Calculated properties

compound & symmetry & system & method & result & experimental value \\
\hline
beta-MnO2 & P42/mnm & - & GGA-PBEsol & density of states within about 0.4 eV of the Fermi energy 0.274 states/eV per atom; highest spin moment of any atom 2.135 μB & ordered moment = 2.34 μB (for Mn) \\
MoZrSi$_{4}$C$_{6}$ & Pmm2 & niobium at the zirconium position, 1 of 4 replaced & GGA-PBEsol & density of states within about 0.4 eV of the Fermi energy 0.225 states/eV per atom & - \\
intermetallic Mg$_{6}$YAg$_{4}$ & P$\bar{6}$m2 & indium at the magnesium position (13-fold site), 1 of 18 replaced & GGA-PBEsol & density of states within about 0.4 eV of the Fermi energy 0.433 states/eV per atom & - \\
Mo$_{3}$TaS$_{4}$Se$_{4}$ & P1 & tellurium at the selenium position (site 3 of 4), 1 of 8 replaced & BEEF-vdW & density of states within about 0.4 eV of the Fermi energy 0.313 states/eV per atom & - \\
Ba2Pd4As3Bi & C222 & Ag substituting for Pd (site 2 of 3), 1 in 12 & OFR2 & density of states within about 0.4 eV of the Fermi energy 0.520 states/eV per atom & - \\
intermetallic Ca$_{2}$Au$_{3}$Zn$_{4}$Sn & C222 & indium at the gold position (8-fold site), 1 of 9 replaced & r²SCAN+rVV10 & density of states within about 0.4 eV of the Fermi energy 0.382 states/eV per atom & - \\
intermetallic Ni$_{5}$Ga$_{6}$ & Immm & - & r²SCAN & density of states within about 0.4 eV of the Fermi energy 0.402 states/eV per atom & - \\
intermetallic Cu$_{2}$In$_{3}$Ga & P$\bar{4}$m2 & tin at the indium position (site 2 of 3), 1 of 12 replaced & GGA-PBEsol & density of states within about 0.4 eV of the Fermi energy 0.314 states/eV per atom & - \\
AuTa$_{4}$SiC$_{2}$ & P$\bar{6}$m2 & copper at the gold position, 1 of 4 replaced & GGA-PBEsol & density of states within about 0.4 eV of the Fermi energy 0.450 states/eV per atom & - \\
intermetallic TaRh & Pmma & titanium at the tantalum position (site 1 of 2), 1 of 12 replaced & GGA-PBEsol & density of states within about 0.4 eV of the Fermi energy 0.847 states/eV per atom & - \\
intermetallic Zr$_{10}$Ga$_{3}$Bi$_{3}$ & P$\bar{6}$2m & neutral bismuth monovacancy, cell size N$_{atoms}$ = 32 & GGA-PBEsol & density of states within about 0.4 eV of the Fermi energy 0.787 states/eV per atom & - \\
intermetallic ScHfRhCo & F$\bar{4}$3m & gold at the rhodium position, 1 of 8 replaced & HSE & density of states within about 0.4 eV of the Fermi energy 0.310 states/eV per atom; spin polarization near the Fermi level 55.75 %; total magnetic moment per cell 10.31 μB; highest spin moment of any atom 1.792 μB & - \\